Crystal; Symmetry; Case; Functional; Remark; Result; experiment
Cd2SnO4; Pbam; on the r2SCAN structure; r²SCAN with spin-orbit coupling; -; calculated band-gap energy 1.13 eV; -
Nd2Te3; Pnma; -; B3LYP; 4f levels left out; calculated band-gap energy 1.13 eV; Nd2Te3 (phase not stated): band gap = 0.8 eV
rock-salt vanadium nitride; Fm-3m; -; rVV10; -; a-axis length 4.157 Å; a = 4.139 Å (powder)
BeAl6O10; P21/c; -; revPBE+D3; -; formation energy from the elements -2.94 eV per atom; BeAl6O10 (phase not stated): formation enthalpy = -1344.9 kcal/mol (298 K)
rock-salt zirconium carbide; Fm-3m; -; vdW-DF2; -; formation energy from the elements -0.82 eV per atom; formation enthalpy = -196.6 kJ/mol (B1, 298 K)
monoclinic tin selenohypodiphosphate; P2_1/c; r2SCAN+rVV10 optimized structure; an optimally tuned hybrid with spin-orbit coupling; -; calculated minimum direct band gap 1.98 eV; band gap = 1.73 eV (single crystal)
rock-salt titanium nitride; Fm-3m; -; revPBE+D3; -; volume per atom 9.2 Å³/atom; volume = 9.49 Å³/atom (diffraction)
D022 VAl3; I4/mmm; -; r²SCANh; -; net magnetization 0.00 μB per atom; -
chernovite-(Y) (yttrium arsenate); -; -; revTPSS; -; volume per atom 13.3 Å³/atom; volume = 12.40 Å³/atom (diffraction)
helvine (Be3Mn4Si3O12S); -; -; revTPSS; -; calculated band-gap energy 2.77 eV; -
cubic zirconia; Fm-3m; -; r²SCAN+D3; -; formation energy from the elements -3.73 eV per atom; ZrO2 (monoclinic, P21/c): formation enthalpy = -262.3 kcal/mol (298 K)
tetragonal Nb5Ge3; -; -; B3LYP; -; "a-axis length 10.261 Å; c 5.189 Å"; a = 10.146, c = 5.136 Å (W5Si3 type)
orthorhombic BaTm2CuO5; Pnma; -; revPBE; 4f moments left out; μ_spin(Cu) 0.54 μB; -
half-Heusler zirconium nickel tin; -; -; DFT (r2SCAN); -; volume per atom 19.1 Å³/atom; volume = 19.04 Å³/atom (diffraction)
scheelite strontium tungstate; I4_1/a; -; DFT (r2SCAN); -; ω_max(Γ) with LO-TO splitting 933 cm⁻¹; -
BiTeI; P3m1; -; r²SCAN+D3; -; static k value 25.8; -